1. C6H8N10O10 in P-1, at 1.5 GPa: HSE06+D3 atomic volume 9 Å3/atom [expt.: C6H8N10O10 (P-1) at ambient pressure: volume 10.11 Å³/atom (173 K, diffraction)]